Simulation summary

Q: What does r2SCAN+D3(BJ) give for SrP4 in P-1?
A: The computed widest gap near the Fermi level is 0.369 eV and the computed gap between filled and empty levels is 0.369 eV.

Q: What does HSE give for a neutral Ir vacancy in KIrS2 in R-3m (28-atom cell)?
A: The computed widest gap near the Fermi level is 1.347 eV, the computed gap between filled and empty levels is 0.280 eV, the net spin moment of the cell is 3 μB and the largest spin moment on one atom is 0.226 μB.

Q: What does HSE give for P substituting for O in TeO3 in R-3c (1 in 24)?
A: The computed widest gap near the Fermi level is 0.645 eV, the computed gap between filled and empty levels is 0.502 eV, the net spin moment of the cell is 1 μB and the largest spin moment on one atom is 0.155 μB.
Experiment gives undoped TeO3 (VF3-type rhombohedral (phase I, beta-TeO3), R-3c) a band gap of 3.25 eV (powder).

Q: What does DD-r2SCANH give for a neutral native In interstitial in In3GaAl4N8 in Pm (periodic cell with 32 atoms)?
A: The computed widest gap near the Fermi level is 1.616 eV and the computed gap between filled and empty levels is 0.000 eV.

Q: What does HSE give for a substitutional La impurity at the Sr site in åkermanite-type Sr2CuSi2O7 (1-in-8 replacement) (remark: doubtful)?
A: The computed widest gap near the Fermi level is 2.314 eV.

Task: estimate the HSE result for La3NiInSbS6 in P1 (distant pair) (remark: doubtful).
Answer: computed widest gap near the Fermi level 0.895 eV

Q: What does HSE give for a neutral O vacancy in CoCNO2H5Cl2 in C2/c (periodic cell with 48 atoms) (remark: doubtful)?
A: The computed widest gap near the Fermi level is 3.580 eV and the computed gap between filled and empty levels is 3.580 eV.

Q: What does HSE06+SOC give for a substitutional Lu impurity at the Ag site in chalcopyrite AgAlTe2 (1-in-10 replacement) (remark: doubtful: the k-mesh, or the interpolation on it, may be too coarse)?
A: The computed widest gap near the Fermi level is 1.630 eV, the net spin moment of the cell is 0.000 μB and the largest spin moment on one atom is 0.000 μB.
Experimentally, undoped AgAlTe2 (chalcopyrite, I-42d) has a band gap of 2.2 eV.

Q: What does HSE06+D3(BJ) give for a substitutional Al impurity at the In site (site 4 of 6) in In3GaSe2S2 in P3m1 (1-in-18 replacement)?
A: The computed widest gap near the Fermi level is 1.422 eV and the computed gap between filled and empty levels is 1.422 eV.

Task: estimate the AM05 result for Al substituting for Mg (site 3 of 3) in Mg5ZnO6 in R3 (1 in 20).
Answer: computed widest gap near the Fermi level 2.811 eV and computed gap between filled and empty levels 0.000 eV

Task: estimate the r2SCAN+D3(BJ)-ATM result for wolframite-type ZnMoO4.
Answer: computed widest gap near the Fermi level 2.518 eV and computed gap between filled and empty levels 2.518 eV
In the lab, ZnMoO4 (P2/c) shows a band gap of 3.22 eV (wolframite).

Q: What does HSE give for a substitutional Ba impurity at the Sr site in Sr2RuTlO6 in C2/m (1-in-6 replacement) (remark: not the ground state)?
A: The computed widest gap near the Fermi level is 1.384 eV, the computed gap between filled and empty levels is 1.384 eV, the net spin moment of the cell is 7 μB and the largest spin moment on one atom is 2.170 μB.

Task: estimate the GGA-PBEsol result for a neutral H vacancy (2-fold site) in K2AlH5 in P4/mmm (periodic cell with 32 atoms).
Answer: computed widest gap near the Fermi level 0.652 eV and computed gap between filled and empty levels 0.000 eV

Task: estimate the HSE result for a substitutional Br impurity at the S site (site 1 of 6) in Zn4S3Se in Cm (1-in-12 replacement).
Answer: computed widest gap near the Fermi level 2.557 eV and computed gap between filled and empty levels 0.000 eV

Q: What does HSE give for Ba2BiTaO6 in C2/m?
A: The computed widest gap near the Fermi level is 3.535 eV and the computed gap between filled and empty levels is 3.535 eV.
When Ba2BiTaO6 (R-3) is measured, the band gap is 3.2 eV (film, 40 nm, optical absorption).

Q: What does HSE give for a substitutional F impurity at the O site in CaWO4 in I4_1/amd (1-in-24 replacement)?
A: The computed widest gap near the Fermi level is 3.369 eV, the computed gap between filled and empty levels is 2.452 eV and the net spin moment of the cell is 1 μB.

Task: estimate the HSE result for Be substituting for Mg (site 1 of 2) in Mg2MoInO6 in R3 (1 in 8).
Answer: computed widest gap near the Fermi level 1.887 eV, computed gap between filled and empty levels 1.363 eV, net spin moment of the cell 4 μB and largest spin moment on one atom 0.850 μB

Task: estimate the HSE06+D3(BJ) result for a substitutional P impurity at the S site in Hf2SSe3 in P2/m (1-in-4 replacement).
Answer: computed widest gap near the Fermi level 0.534 eV and computed gap between filled and empty levels 0.000 eV
In the lab, undoped Hf2SSe3 (alloy, P-3m1) shows a band gap of 1.35 eV (300 K, optical absorption edge).

Q: What does HSE give for Sr4Bi2O in P21/m?
A: The computed widest gap near the Fermi level is 0.520 eV and the computed gap between filled and empty levels is 0.520 eV.

Q: What does r2SCAN+rVV10 give for InGaZnO4 in R3m?
A: The computed widest gap near the Fermi level is 1.743 eV and the computed gap between filled and empty levels is 1.743 eV.
As measured, InGaZnO4 (R-3m) has a band gap of 3.5 eV (single crystal).

Task: estimate the HSE result for a substitutional Hg impurity at the In site in orthorhombic perovskite YInO3 (1-in-8 replacement).
Answer: computed widest gap near the Fermi level 1.978 eV, computed gap between filled and empty levels 1.378 eV, net spin moment of the cell 1 μB and largest spin moment on one atom 0.274 μB
Measurements on undoped YInO3 (P63cm) find a band gap of 3.8 eV (powder, diffuse reflectance edge).

Task: estimate the DD-r2SCANH result for a neutral Sc vacancy (site 1 of 2) in Y2Sc5InN8 in P4/mmm (periodic cell with 32 atoms) (remark: doubtful: the moment doesn't fit the electron count, so bands are partly filled on this k-mesh).
Answer: computed widest gap near the Fermi level 0.805 eV, computed gap between filled and empty levels 0.000 eV, net spin moment of the cell 1.748 μB and largest spin moment on one atom 0.267 μB

Task: estimate the evGW@r2SCAN result for Se substituting for O in Ba2ZrSnO6 in Fm-3m (1 in 24).
Answer: computed widest gap near the Fermi level 5.497 eV and computed gap between filled and empty levels 5.497 eV
When undoped BaZr0.5Sn0.5O3 (alloy, Pm-3m) is measured, the band gap is 4.2 eV (UV-vis diffuse reflectance at room temperature).

Q: What does GGA-PBEsol give for a neutral Cd vacancy (site 1 of 5) in Cd5Zn2Se3Te4 in R3m (periodic cell with 42 atoms)?
A: The computed widest gap near the Fermi level is 0.651 eV and the computed gap between filled and empty levels is 0.000 eV.